Computed values

NiPdIn2 (space group P4/mmm, no. 123), shear strain of +2.25% between the [001] and [100] directions / DFT (LDA) (remark: without LO-TO splitting) / top zone-centre optical mode 203 cm^-1
Cr4Pd (space group Fmmm) / DFT (r2SCAN) (remark: without LO-TO splitting) / top zone-centre optical mode 306 cm^-1
GaYO3 (space group R32, no. 155) / DFT (r2SCAN) (remark: without LO-TO splitting) / top zone-centre optical mode 650 cm^-1
TaCrSrBaO6 (space group F-43m, no. 216), external pressure of 8 GPa / MACE-MPA-0 (machine-learned potential) (remark: not the ground state; without LO-TO splitting) / top zone-centre optical mode 845 cm^-1
InGaAlBAs4 (space group I-4) / GFN1-xTB (tight binding) (remark: without LO-TO splitting) / top zone-centre optical mode 541 cm^-1
V2Se (space group P4/nmm), on the lattice of Ta2Se / HSE06+D3(BJ) (remark: without LO-TO splitting) / top zone-centre optical mode 319 cm^-1
CuAg4NCl2 (space group Immm, no. 71) / AM05 (remark: without LO-TO splitting) / top zone-centre optical mode 811 cm^-1
Al2Te2BrI (space group Cm, no. 8) / DFT (LDA) (remark: without LO-TO splitting) / top zone-centre optical mode 429 cm^-1
AuC2N3 (space group Cmcm, no. 63) / rev-vdW-DF2 (remark: without LO-TO splitting) / top zone-centre optical mode 2403 cm^-1
InSc4YN6 (space group P-3m1, no. 164) / DFT (r2SCAN) (remark: without LO-TO splitting) / top zone-centre optical mode 643 cm^-1
SnCuLiMgS4 (space group I-4, no. 82), biaxial ε∥ = +3%, (001) plane / hybrid DFT (HSE06) (remark: without LO-TO splitting) / top zone-centre optical mode 362 cm^-1
AlKS2 (space group R-3m, no. 166) / DFT (r2SCAN) (remark: without LO-TO splitting) / top zone-centre optical mode 426 cm^-1
In2GaNaBr6 (space group R-3, no. 148) / hybrid DFT (HSE06) (remark: without LO-TO splitting) / top zone-centre optical mode 178 cm^-1
In2AgPSe2 (space group I-4m2, no. 119), biaxial ε∥ = -1%, (001) plane / optPBE-vdW (remark: without LO-TO splitting) / top zone-centre optical mode 297 cm^-1
Sc2Ir3Ga (space group R-3m) / PET-OMat-S (machine-learned potential) (remark: without LO-TO splitting) / top zone-centre optical mode 321 cm^-1
ordered Sn0.5Ge0.25Si0.25 (space group C2, no. 5), +1.2% strain applied along the [100] axis / DFT-PBEsol (remark: without LO-TO splitting) / top zone-centre optical mode 424 cm^-1
MnCd4SeTe4 (space group R3m, no. 160) / PET-OMat-S (machine-learned potential) (remark: not the ground state; without LO-TO splitting) / top zone-centre optical mode 190 cm^-1
TiO2 (space group Pmmn, no. 59) / DFT (r2SCAN) (remark: without LO-TO splitting) / top zone-centre optical mode 714 cm^-1 [expt.: TiO2 (rutile, P42/mnm): highest zone-centre phonon = 826 cm⁻¹ (Raman)]
WRu2Ni (space group P4/mmm), +2% uniaxial strain along [001] / DFT (r2SCAN) (remark: doubtful: differences from other cells or methods may come from unequal k-meshes, smearings or other settings; without LO-TO splitting) / top zone-centre optical mode 234 cm^-1
ZnLuPO (space group R-3m, no. 166), uniaxial ε_[1-100] = -2.4%, ε⊥ = 0 / DFT (r2SCAN) (remark: without LO-TO splitting) / top zone-centre optical mode 494 cm^-1
Zr4O (space group Pm-3m) / rev-vdW-DF2 (remark: without LO-TO splitting) / top zone-centre optical mode 459 cm^-1
MgPb3Se2Te2 (space group R3m, no. 160), biaxial ε∥ = +1%, (10-10) plane / SevenNet-0 (machine-learned potential) (remark: without LO-TO splitting) / top zone-centre optical mode 199 cm^-1
CuInS2 (space group P3m1, no. 156), cell parameters taken from YCuS2 / DFT (r2SCAN) (remark: without LO-TO splitting) / top zone-centre optical mode 336 cm^-1 [expt.: unstrained CuInS2 (I-42d): highest zone-centre phonon = 328 cm⁻¹ (infrared spectroscopy)]
ordered Sn0.5Ge0.5O2 (space group Cmmm, no. 65) / DFT-PBEsol (remark: without LO-TO splitting) / top zone-centre optical mode 774 cm^-1
Rh4Cu3Ge2 (space group P-3m1, no. 164) / DFT-PBEsol (remark: without LO-TO splitting) / top zone-centre optical mode 254 cm^-1
LaCu2Ga3 (space group P6/mmm) / PET-OMat-S (machine-learned potential) (remark: without LO-TO splitting) / top zone-centre optical mode 227 cm^-1
Bi4Sn2ZnHg (space group I-4, no. 82) / DFT (r2SCAN) (remark: without LO-TO splitting) / top zone-centre optical mode 158 cm^-1
TiTaN (space group P4/nmm, no. 129) / DFT (r2SCAN) (remark: without LO-TO splitting) / top zone-centre optical mode 526 cm^-1
ZnIr2Ba2 (space group Immm, no. 71) / DFT-PBEsol (remark: without LO-TO splitting) / top zone-centre optical mode 194 cm^-1
Zn2MgSrGe2 (space group P-3m1, no. 164), under biaxial strain of -2.4% in the (0001) plane, other dimensions fixed / DFT (r2SCAN) (remark: without LO-TO splitting) / top zone-centre optical mode 254 cm^-1
AlNiRuHf (space group F-43m, no. 216) / PET-OMat-S (machine-learned potential) (remark: without LO-TO splitting) / top zone-centre optical mode 271 cm^-1
Bi3Sb2Te (space group P-3m1, no. 164) / DFT-PBEsol (remark: without LO-TO splitting) / top zone-centre optical mode 125 cm^-1